[PET-MAD-S 1.6 (machine-learned potential)] NbIr3 [Pm-3m]: atomic volume = 14.8 Å3/atom; vs measured: volume 14.75 Å³/atom (diffraction)